Calculated properties

| crystal | space group | case | experiment | functional | calculated smallest direct gap [eV] |
|---|---|---|---|---|---|
| AlSc2Cs3Sb3H3 | R3 | - | - | MS1 | 1.877 |
| KTaO3 | Pm-3m | started as P4mm | smallest direct gap 4.35 eV (single crystal, spectroscopic ellipsometry) | HSE06 hybrid DFT | 4.173 |
| CdSiPAs | I212121 | - | - | HSE06 hybrid DFT | 1.855 |
| lanthanum yttrium oxide | P-3m1 | +2% uniaxial strain along [0001], other dimensions held | - | DD-r2SCANH | 6.330 |
| Mg4K2Cs2SbP3 | I4mm | - | - | r2SCANh | 2.145 |
| GaSc2Y2N5 | Immm | - | - | r2SCAN+rVV10 | 1.173 |
| Cs5F4Cl | C2/m | +2.25% shear strain between [100] and [010] | - | HSE06 hybrid DFT | 6.537 |
| Al3In4PAs6 | R3m | - | - | r2SCAN meta-GGA | 0.916 |